{"formula": "KO3Br", "sg": "R3m, no. 160", "case": "+2.4% isotropic strain within the (0001) plane", "experimental value": "unstrained KO3Br (R3m): volume = 16.95 Å³/atom (diffraction)", "xc": "PBEsol", "atomic volume [Å3/atom]": 17.0}
{"formula": "hexagonal TiB2", "case": "under an applied pressure of 1.5 GPa", "xc": "r2SCAN", "average DOS within approximately ±0.2 eV of the Fermi level [states/eV per atom]": 0.128, "ħω_p (directional average) [eV]": 3.722, "basal-plane Drude plasma energy ħω_p [eV]": 3.817, "Drude plasma energy ħω_p along the c axis [eV]": 3.525, "direction-averaged ρλ [10⁻¹⁶ Ω m²]": 22.68, "ρλ perpendicular to the c-axis [10⁻¹⁶ Ω m²]": 20.81}
{"formula": "IrRhAl2", "sg": "P4/mmm", "case": "1 + 1 superlattice", "xc": "r2SCAN", "atomic volume [Å3/atom]": 13.3}
{"formula": "Ta3InC", "sg": "Pm-3m, no. 221", "xc": "PBEsol", "volumetric mass density [g/cm³]": 13.93, "avg. NN distance rNN [Å]": 2.331, "a-axis length [Å]": 4.306, "average distance from the Ta site to its 2 nearest neighbors [Å]": 2.153}
{"formula": "ordered Hf0.5Zr0.5C", "sg": "I41/amd, no. 141", "xc": "r2SCAN", "average DOS within approximately ±0.2 eV of the Fermi level [states/eV per atom]": 0.123}
{"formula": "3R-CuGaO2", "case": "uniaxial strain ∥ [0001]: +2.4%", "xc": "PBEsol", "remark": "doubtful", "300 K lattice thermal conductivity (LTC) transverse to the c axis [W m⁻¹ K⁻¹]": 20.05, "lattice thermal conductivity parallel to c (300 K) [W m⁻¹ K⁻¹]": 37.76}
{"formula": "rock-salt MgSe", "sg": "Fm-3m, no. 225", "case": "uniaxial strain ∥ [110]: +1.5%", "xc": "PBEsol", "remark": "doubtful", "average electron effective mass [m₀]": 0.29}
{"formula": "ordered Sc0.5In0.5N", "sg": "P4/nmm, no. 129", "xc": "SevenNet-0 (machine-learned potential)", "bulk modulus B0 [GPa]": 180}
{"formula": "Au", "sg": "I4/mmm, no. 139", "xc": "r2SCAN", "ρλ perpendicular to the c-axis [10⁻¹⁶ Ω m²]": 8.538, "ρ0 × λ (∥ c) [10⁻¹⁶ Ω m²]": 8.588}
{"formula": "antifluorite Rb2S", "sg": "Fm-3m", "case": "at 4 GPa", "xc": "PBEsol", "remark": "without LO-TO splitting", "highest phonon wavenumber at q = 0 (without LO–TO splitting) [cm⁻¹]": 198}
{"formula": "LaZn", "sg": "Pm-3m, no. 221", "case": "under an applied pressure of 4 GPa", "experimental value": "LaZn (B2, Pm-3m) at ambient pressure: band gap = 0 eV (a metal, no gap)", "xc": "PBEsol", "calculated electronic band gap [eV]": 0.00}
{"formula": "2H-SiC", "case": "under an applied pressure of 10 GPa", "experimental value": "SiC (P63mc) at ambient pressure: volume = 10.34 Å³/atom (diffraction)", "xc": "MEAM (force field)", "atomic volume [Å3/atom]": 9.9}
{"formula": "B1 RbF", "case": "under an applied pressure of 3 GPa", "experimental value": "RbF (Fm-3m) at ambient pressure: volume = 22.43 Å³/atom (diffraction)", "xc": "LDA", "atomic volume [Å3/atom]": 19.2}
{"formula": "AlB5N6", "sg": "P31m, no. 157", "xc": "PET-OMAD-S (machine-learned potential)", "longitudinal wave velocity of the polycrystalline aggregate [km/s]": 14.02, "shear sound speed (polycrystalline) [km/s]": 8.757, "elastic-constant Debye temperature TD [K]": 1535}
{"formula": "AlTi", "sg": "P63/mmc, no. 194", "experimental value": "AlTi (γ, P4/mmm): Poisson's ratio = 0.238", "xc": "MACE-MPA-0 (machine-learned potential)", "stiffness matrix element C44 [GPa]": 85.54, "Poisson's ratio from the Hill-averaged bulk and shear moduli": 0.309, "longitudinal wave velocity of the polycrystalline aggregate [km/s]": 7.018, "shear sound speed (polycrystalline) [km/s]": 3.691, "elastic-constant Debye temperature TD [K]": 483.1}
{"formula": "B1 ScAs", "xc": "PBEsol", "ħω_p (directional average) [eV]": 3.126, "direction-averaged ρλ [10⁻¹⁶ Ω m²]": 37.44, "Poisson's ratio from the Hill-averaged bulk and shear moduli": 0.242, "longitudinal wave velocity of the polycrystalline aggregate [km/s]": 5.826, "shear sound speed (polycrystalline) [km/s]": 3.400, "elastic-constant Debye temperature TD [K]": 415.0}